Calculations on Y$_{6}$Rh$_{2}$Al$_{5}$ZnGe$_{4}$ (space group Amm2) with SevenNet-l3i5 (machine-learned potential) (remark: without LO-TO splitting) yield a highest phonon wavenumber at q = 0 (without LO–TO splitting) of 342 1/cm.
With LAK, we obtain for Tl$_{3}$AsS$_{3}$ (space group R3m) a mean atomic volume of 30.2 A^3/atom. In experiments on it, the volume is 26.41 Å³/atom (diffraction).
Calculations on C$_{12}$H$_{8}$O$_{2}$S (space group C2/c) (at p = 1.5 GPa) with rVV10 yield a calculated smallest direct gap of 2.627 eV.
With DFT-r2SCAN, we obtain for Cd$_{2}$ZnSe$_{2}$Te (space group P3m1) a calculated electronic band gap of 1.03 eV.